Computed values

monoclinic AgAsO2 (C2, no. 5), [001] axis strained uniaxially by +1% by PW91 => energy difference ΔE with respect to the unstrained lattice 0.239 meV atom⁻¹, uniaxial tensile stress (negative in compression) 0.420 GPa
trigonal NaLiSO (P3m1, no. 156) by revTPSS => average volume per atom 16.7 A^3/atom
orthorhombic ordered In0.5Ga0.5P0.5As0.5 (Pmm2, no. 25) by PET-OMat-S (machine-learned potential) => Debye temperature Θ_D from the average sound velocity 298.6 K
orthorhombic MgAl2 intermetallic (Cmcm, no. 63) by r²SCAN => ρ 2.433 g/cm³, ⟨d_NN⟩ 2.891 Å, a-axis length 4.151 Å, lattice constant b 12.47 Å, lattice constant c 4.127 Å, average of the 12 shortest interatomic distances from the Mg site 2.942 Å
β-cobalt by PBEsol => Debye temperature Θ_D from the average sound velocity 538.4 K [lab value: Debye temperature = 410 K (cubic)]
wurtzite MgO (P63mc), at 3 GPa by PW91 => hole conductivity effective mass (directional harmonic mean) 0.870 m_0
monoclinic ordered Hf0.5Zr0.5SnS4 (C2/m, no. 12) by r²SCAN => hole conductivity effective mass (directional harmonic mean) 0.734 m_0
tetragonal ordered InSb0.5As0.5 (P-4m2, no. 115) by r²SCAN => average volume per atom 31.8 A^3/atom
monoclinic Ga3PAs2 (Cm, no. 8), [010] axis strained uniaxially by +2% by PBE => energy difference ΔE with respect to the unstrained lattice 3.067 meV atom⁻¹, uniaxial tensile stress (negative in compression) 2.134 GPa
hexagonal lanthanum arsenide (LaAs) (P63/mmc, no. 194), NiAs-type starting geometry by SevenNet-0 (machine-learned potential) => average volume per atom 30.0 A^3/atom [lab value: LaAs (Fm-3m): volume = 28.72 Å³/atom (diffraction)]
monoclinic Pt5Ni3Ge2Si6 (Pm, no. 6), [100] axis strained uniaxially by +0.75% by AM05 => density of electronic states g(E) within roughly 0.4 eV on either side of the Fermi level 0.306 states/eV per atom
tetragonal hafnium disulfide (HfS2) (P42/nmc, no. 137) by PBE (remark: doubtful) => average high-frequency dielectric constant 11.82 [lab value: HfS2 (CdI2 type, P-3m1): electronic permittivity = 6.2 (in the basal plane, 298 K, infrared reflectance)]
orthorhombic Ru2CoPtAl4 intermetallic (Cmmm, no. 65) by MACE-MPA-0 (machine-learned potential) => compression modulus 200 GPa
tetragonal ordered Si0.25Ge0.75 (P-4m2, no. 115), -1% (001) biaxial strain by HSE06 (remark: doubtful: it includes the strain energy of another functional's geometry) => energy difference ΔE with respect to the unstrained lattice 4.746 meV atom⁻¹
hexagonal Au2AgSn intermetallic (P-6m2, no. 187), +1% (0001) biaxial strain by LDA => a-axis length 4.206 Å, lattice constant c 5.385 Å, ρ 12.49 g/cm³, ⟨d_NN⟩ 2.718 Å, shortest Sn–neighbor distance in the first coordination shell 2.784 Å, d_max from Sn to its first coordination shell 2.784 Å
scheelite-type strontium molybdate, [001] axis strained uniaxially by +2% by HSE06@PBE => calculated E_g (direct) 5.540 eV
trigonal strontium cerate (SrCeO3) (P3m1, no. 156) by r²SCAN => E_f -3.36 eV/atom [lab value: SrCeO3 (Pnma): formation enthalpy = -1687 kJ/mol (298.15 K, solution calorimetry in HCl + KI)]
TaZrC2 (R-3m) by rev-vdW-DF2 => density of electronic states g(E) within roughly 0.2 eV on either side of the Fermi level 0.255 states/eV per atom
cubic ErYInCd intermetallic (F-43m, no. 216), constrained to the ErYHgCd lattice by PBEsol => magnetization M 0.62 μB per atom
cubic RuIr intermetallic (Pm-3m, no. 221) by r²SCAN => calculated bandgap 0.00 eV
PtGe (F-43m) by PBE => density of electronic states g(E) within roughly 0.2 eV on either side of the Fermi level 0.440 states/eV per atom, Fermi-surface average of v_F 9.109 10⁵ m/s, elastic stiffness c11 101.2 GPa, elastic stiffness c12 99.59 GPa, elastic stiffness c44 -1.00 GPa
triclinic yttrium aluminum oxide Y5Al3O12 (P-1, no. 2) by MACE-MPA-0 (machine-learned potential) => compression modulus 168 GPa
cubic barium iodide (BaI2) (Fm-3m, no. 225) by PBE => average volume per atom 48.6 A^3/atom [lab value: BaI2 (Pnma): volume = 42.18 Å³/atom (diffraction)]
trigonal gold lead tin oxide Au2PbSnO4 (P-3m1, no. 164), 10 GPa by PW91 => density of electronic states g(E) within roughly 0.2 eV on either side of the Fermi level 0.333 states/eV per atom